Computed values

Q: What does HSE06@PBE give for SnSiO4 in P2 (+0.75% axial strain in the [010] direction)?
A: The calculated smallest direct gap is 4.560 eV.

Task: estimate the PBE result for Mg2SnSiO6 in R3.
Answer: calculated smallest direct gap 3.471 eV

Q: What does PBE+SOC give for rocksalt SnSe?
A: The calculated smallest direct gap is 0.200 eV.
In experiments on SnSe (orthorhombic layered Pmcn, Pnma), the smallest direct gap is 1.05 eV (300 K, polarised white-light reflection/transmission).

Q: What does WC+SOC give for frankdicksonite (BaF2)?
A: The calculated smallest direct gap is 6.993 eV.
Measurements on BaF2 (Fm-3m) find a smallest direct gap of 11.0 eV (fluorite, single crystal, Γ15-Γ1 interband transition, above exciton peak, reflection spectra).

Q: What does HSE06 give for CaMgZn4As4 in P2/m (-3.6% biaxial (001) strain at constant perpendicular cell length)?
A: The calculated smallest direct gap is 1.203 eV.

Task: estimate the PBE+D3(BJ) result for W4S3Se5 in Pm ([010]–[001] shear strain: +3.6%).
Answer: calculated smallest direct gap 1.168 eV

Q: What does HSEsol give for InGaO3 in Cm (+1% axial strain in the [010] direction)?
A: The calculated smallest direct gap is 2.853 eV.
Experiment gives unstrained InGaO3 (β-Ga2O3 type, C2/m) a band gap of 3.3 eV (approximate).

Q: What does HSE06@PBE give for HfSnSi2O8 in I-4m2 (-1.2% biaxial strain in the (001) plane)?
A: The calculated smallest direct gap is 4.561 eV.

Task: estimate the PBEsol result for SnF2 in Fm-3m.
Answer: calculated smallest direct gap 3.308 eV

Q: What does optB86b-vdW give for TiSi3C4 in P-4m2 (under uniaxial strain of +2.4% in the [001] direction, other dimensions fixed)?
A: The calculated smallest direct gap is 1.379 eV.

Task: estimate the GW (G0W0 from PBE) result for stishovite (SiO2) in P42/mnm.
Answer: calculated smallest direct gap 8.366 eV
In the lab, SiO2 (P42/mnm) shows an optical gap of 8.75 eV (single crystal, 290 K, optical absorption threshold).

Task: estimate the GLLB-SC result for Ba2SrTi3O9 in Cmmm (at 12 GPa).
Answer: calculated smallest direct gap 3.980 eV

Q: What does HSE06@PBE give for PbF2 in P41212?
A: The calculated smallest direct gap is 5.571 eV.
Experiment gives PbF2 (Fm-3m) a band gap of 5.84 eV (298 K, reflectance).

Task: estimate the HSE06@PBE result for cubic HfO2 in Fm-3m.
Answer: calculated smallest direct gap 5.643 eV
When HfO2 (phase not stated) is measured, the smallest direct gap is 5.9 eV.

Q: What does HSE06 give for a freestanding sheet of BiSb3Se2Te4 (uniaxially strained in-plane by +1.6%, normal to a shortest lattice vector)?
A: The calculated smallest direct gap is 1.250 eV.

Task: estimate the GW (G0W0 from PBE) result for GaAlN2 in P3m1.
Answer: calculated smallest direct gap 4.298 eV